First-principles data

With PBEsol, we obtain for Ti2AuAg (space group Pmma) a volume of 16.4 Å³/atom. With EAM (force field), we obtain for the Pt-Ag compound Pt5Ag (space group P4/mmm) a volume of 15.2 Å³/atom. Calculations on the gold scandium selenide AuScSe2 (space group P3m1) with PET-OMAD-S+D3(BJ) (machine-learned potential) yield a volume of 22.0 Å³/atom. Calculations on SbGa3Se4Te2 (space group Cm) with PET-MAD-S 1.6 (machine-learned potential) yield a volume of 29.7 Å³/atom. With PBEsol, we obtain for the Ti-Pd-Pb compound TiPdPb (space group F-43m) a volume of 20.1 Å³/atom. With PET-OMAD-S (machine-learned potential), we obtain for the magnesium thallium aluminum telluride MgTlAlTe4 (space group I-4) a volume of 33.0 Å³/atom. Calculations on the hafnium palladium silicide Hf3Pd4Si4 (space group Immm) with HSE12s yield a volume of 15.8 Å³/atom. With PET-MAD-S 1.6 (machine-learned potential), we obtain for C40 chromium disilicide (+1.5% isotropic strain within the (0001) plane) a volume of 11.9 Å³/atom. Measurements on unstrained CrSi2 (P6422) find a volume of 12.02 Å³/atom (diffraction). With BEEF-vdW, we obtain for BiP (space group R3m) (at 0.5 GPa) a volume of 26.8 Å³/atom. Calculations on the barium cadmium oxide BaCdO2 (space group P4/nmm) with PBEsol yield a volume of 17.5 Å³/atom. When BaCdO2 (Pnma) is measured, the volume is 16.86 Å³/atom (diffraction). Calculations on the Mg-Nb-Os-Al compound MgNbOsAl (space group F-43m) with r2SCAN yield a volume of 15.5 Å³/atom. With PET-OMat-S (machine-learned potential), we obtain for the potassium beryllium arsenide KBe4As3 (space group P4/mmm) a volume of 17.6 Å³/atom. Calculations on CF5NS2 (space group P-1) (+1% isotropic strain within the (100) plane) with r²SCAN+D3(BJ) yield a volume of 14.5 Å³/atom. In the lab, unstrained CF5NS2 (P-1) shows a volume of 15.72 Å³/atom (diffraction). With rev-vdW-DF2, we obtain for Hf2Sn3S6Se4 (space group P3m1) (2 GPa) a volume of 22.6 Å³/atom. Calculations on Ti2CrCN2 (space group Fmm2) (at 8 GPa) with HSE06 yield a volume of 9.1 Å³/atom. With EAM (force field), we obtain for Co4Pd3 (space group I4/mmm) a volume of 12.9 Å³/atom. With r2SCAN, we obtain for the strontium iron copper oxide Sr2FeCuO4 (space group C2/m) (1.5 GPa) a volume of 14.7 Å³/atom. With PBEsol, we obtain for the Ti-W compound Ti2W5 (space group Fmmm) (-0.75% isotropic strain within the (001) plane) a volume of 15.6 Å³/atom. With r2SCAN, we obtain for Pd3NiSn2Sb6 (space group R-3) (+1% biaxial strain in the (10-10) plane) a volume of 22.8 Å³/atom. With revPBE0, we obtain for Ag2HgSiSTe3 (space group Cm) a volume of 30.7 Å³/atom. With rev-vdW-DF2, we obtain for Sb4Te3 (space group R-3m) a volume of 32.2 Å³/atom. In the lab, it shows a volume of 31.50 Å³/atom (293 K, diffraction). Calculations on the Hf-Zr-Co compound Hf2ZrCo9 (space group R-3m) with PBEsol yield a volume of 12.3 Å³/atom. Calculations on AgSbSe (space group Pnma) with PBEsol yield a volume of 28.5 Å³/atom. With HSE06, we obtain for the calcium cobalt arsenide CaCo2As2 (space group I4/mmm) a volume of 16.1 Å³/atom. With PBEsol, we obtain for TiVF6 (space group I4/mmm) a volume of 14.5 Å³/atom. Calculations on Hg4Zn4Se7Te (space group P3m1) with Stillinger-Weber (force field) yield a volume of 25.8 Å³/atom. Calculations on InAl3PSb3 (space group Pmm2) with r2SCAN yield a volume of 28.3 Å³/atom. Calculations on Ca2CoBiO6 (space group C2/m) with LDA yield a volume of 11.7 Å³/atom. Calculations on the yttrium telluride Y8Te3 (space group C2/m) (-1% isotropic strain within the (100) plane) with r2SCAN yield a volume of 29.7 Å³/atom. Calculations on the Zr-Rh-Al compound ZrRh6Al (space group P4/mmm) (-2% isotropic strain within the (001) plane) with r2SCAN yield a volume of 14.3 Å³/atom. With PET-OMat-S (machine-learned potential), we obtain for WGa2OF5 (space group I4mm) a volume of 19.4 Å³/atom. Calculations on Cs3MoO3Br3 (space group R3) with r2SCAN yield a volume of 30.9 Å³/atom.